Computed values

According to PBEsol, hexagonal WMoS2Se2 [P-6m2] (-1.5% biaxial strain in the (0001) plane) has a computed band-gap energy of 0.8 eV. When WMoS2Se2 (alloy, P63/mmc) is measured, the optical gap is 1.74 eV (nanostructure, UV-Vis absorbance).
At the PBEsol level, In4AlP5 [R3m] shows a computed band-gap energy of 0.9 eV. Measurements on Al0.2In0.8P (P63mc) find a band gap of 1.8 eV (nanostructure, 300 K, broad cathodoluminescence peak assigned to the shell).
According to PBE, rhombohedral ScAlN2 [R-3m] has a computed band-gap energy of 0.8 eV.
At the PBEsol level, tetragonal Sr2HfZrO6 [P4/m] shows a computed band-gap energy of 3.4 eV.
At the r²SCAN level, monoclinic CoNi3Ge2Si2 [Pm] (+1% biaxial strain in the (001) plane) shows a computed band-gap energy of 0.0 eV.
At the HSE06 level, rhombohedral manganese(II) selenide [R-3m] shows a computed band-gap energy of 2.5 eV. As measured, MnSe (NaCl type, Fm-3m) has a band gap of 2.5 eV.
According to PBEsol, orthorhombic Ga2AlN3 [Imm2] (+2% uniaxial strain along [010]) has a computed band-gap energy of 2.3 eV. In experiments on Ga2AlN3 (alloy, P63mc), the band gap is 4.09 eV (film, photoluminescence peak).
At the GW (G0W0 from PBE) level, rhombohedral rubidium germanium iodide [R3m] (+3% biaxial strain in the (10-10) plane) shows a computed band-gap energy of 0.9 eV.
According to GW (G0W0 from PBE), tetragonal barium peroxide [I4/mmm] (+2% biaxial strain in the (110) plane) has a computed band-gap energy of 4.0 eV.
At the PBE0@PBE level, rhombohedral AuLi7O4 [R-3m] shows a computed band-gap energy of 4.6 eV.
According to r²SCAN, CoPd3Cu2Sn6 [P-3m1] has a computed band-gap energy of 0.0 eV.
According to GW (G0W0 from PBE), tetragonal TlPbClI2 [P4/mmm] has a computed band-gap energy of 1.9 eV.